Computed values

MoTe2, sheet, +4.8% uniaxial strain along a shortest lattice vector, other dimensions held / Stillinger-Weber (force field) (remark: without LO-TO splitting) / top zone-centre optical mode 332 cm-1
Cs<sub>2</sub>CuGaI<sub>6</sub> (Fm-3m, No. 225) / GGA-PBE (remark: without LO-TO splitting) / top zone-centre optical mode 111 cm-1
In2AlNSb2 (P3m1) / PBE+D4 (remark: without LO-TO splitting) / top zone-centre optical mode 664 cm-1
zinc blende AsGa, +1.5% biaxial strain in the (110) plane / GFN1-xTB (tight binding) (remark: without LO-TO splitting) / top zone-centre optical mode 210 cm-1 [experiment: unstrained AsGa (F-43m): highest zone-centre phonon 269 cm⁻¹ (far-infrared ellipsometry)]
Al<sub>3</sub>As<sub>2</sub>P (P3m1, No. 156) / GGA-PBE (remark: without LO-TO splitting) / top zone-centre optical mode 419 cm-1
Ge<sub>2</sub>Pd<sub>3</sub>Pt<sub>2</sub>V<sub>3</sub> (P3m1, No. 156) / PET-OMat-S (machine-learned potential) (remark: without LO-TO splitting) / top zone-centre optical mode 270 cm-1
GeSSe (P2/m, No. 10) / optB88-vdW (remark: without LO-TO splitting) / top zone-centre optical mode 321 cm-1
CuOScSe (Pmm2, No. 25) / r²SCAN (remark: without LO-TO splitting) / top zone-centre optical mode 437 cm-1
Al<sub>2</sub>NP (R3m, No. 160) / PET-OMat-S+D3(BJ) (machine-learned potential) (remark: without LO-TO splitting) / top zone-centre optical mode 650 cm-1
wurtzite SZn, +1% biaxial strain in the (0001) plane / Stillinger-Weber (force field) (remark: without LO-TO splitting) / top zone-centre optical mode 470 cm-1 [experiment: unstrained SZn (F-43m): highest zone-centre phonon 277 cm⁻¹ (Raman scattering at room temperature)]
CCoO<sub>2</sub>Sr (P4/mmm, No. 123) / CHGNet 0.3.0 (machine-learned potential) (remark: without LO-TO splitting) / top zone-centre optical mode 226 cm-1
marcasite-type As<sub>2</sub>Os / LDA (remark: without LO-TO splitting) / top zone-centre optical mode 324 cm-1